Calculated properties

At the GLLB-SC level, ScInGaAlO6 (No. 146) (ε_biax = -1.5% in the (0001) plane) shows a calculated smallest direct gap of 5.607 eV.

Experiment gives CoPt (P4/mmm) a volume of 13.34 Å³/atom (diffraction). According to EAM (force field), CoPt (Pm-3m) has an atomic volume of 12.4 Å3/atom.

At the LDA level, PbC (P-6m2) shows a ΔHf of 2.03 eV per atom.

At the PBE level, GeSiO4 (No. 44) shows an atomic volume of 19.2 Å3/atom.

At the PBE level, BaSnCO (No. 156) shows a D(E) averaged from about 0.2 eV below to about 0.2 eV above EF of 0.024 states/eV per atom.

At the rigid-ion Morse (force field) level, Mg2TiSiO6 (R3) (+1% uniaxial strain along [0001]) shows an atomic volume of 10.0 Å3/atom.

At the PW91 level, PbSn (No. 166) (initial space group R3m) (remark: doubtful: it includes the strain energy of another functional's geometry) shows an energy relative to the P4/mmm phase of -6.35 meV atom⁻¹.

According to PBE, Ba3ZrSn2O9 (No. 164) has a hole effective mass mh* harmonically averaged over directions of 1.102 mₑ.

At the PBEsol level, SnGeSeTe (R3m) (+1.5% biaxial strain in the (0001) plane) shows an a of 4.240 angstrom, a length of lattice vector c of 20.55 angstrom, a density of 6.196 g cm⁻³, a mean nearest-neighbour (NN) spacing of 2.870 angstrom, a minimum first-shell distance around Ge of 2.873 angstrom and a first-shell Ge bond distance (max.) of 2.988 angstrom.

According to r²SCAN, Li2PtGa (F-43m) has a D(E) averaged from about 0.2 eV below to about 0.2 eV above EF of 0.323 states/eV per atom and a mean Fermi speed of 9.030 10⁵ m/s.

At the PBE level, TaReS4 (No. 187) shows a D(E) averaged from about 0.2 eV below to about 0.2 eV above EF of 0.730 states/eV per atom.

At the PBE level, MgZn3O4 (No. 7) shows a density of 4.788 g cm⁻³, a mean nearest-neighbour (NN) spacing of 1.993 angstrom, an a of 5.659 angstrom, a lattice constant b of 6.530 angstrom, a length of lattice vector c of 5.668 angstrom and a lattice parameter β (conventional cell) of 109.6 °.

In the lab, C (Fd-3m) shows a volume of 5.67 Å³/atom (293 K, diffraction). At the PBE level, diamond (C) shows an atomic volume of 5.7 Å3/atom.

According to PBEsol, K3Ca2SbO6 (No. 70) has an a of 7.193 angstrom, a lattice constant b of 9.823 angstrom, a length of lattice vector c of 20.09 angstrom, a density of 3.886 g cm⁻³, a mean nearest-neighbour (NN) spacing of 2.244 angstrom and a minimum first-shell distance around K of 2.602 angstrom.

According to SevenNet-l3i5 (machine-learned potential), Al3Ga2N3Sb2 (No. 160) (remark: without LO-TO splitting) has an ω_max(Γ) of 649 cm⁻¹.

According to PET-MAD-S 1.6 (machine-learned potential), L12 LaSn3 (No. 221) (+0.75% strain applied along the [001] axis) (remark: without LO-TO splitting) has an ω_max(Γ) of 127 cm⁻¹.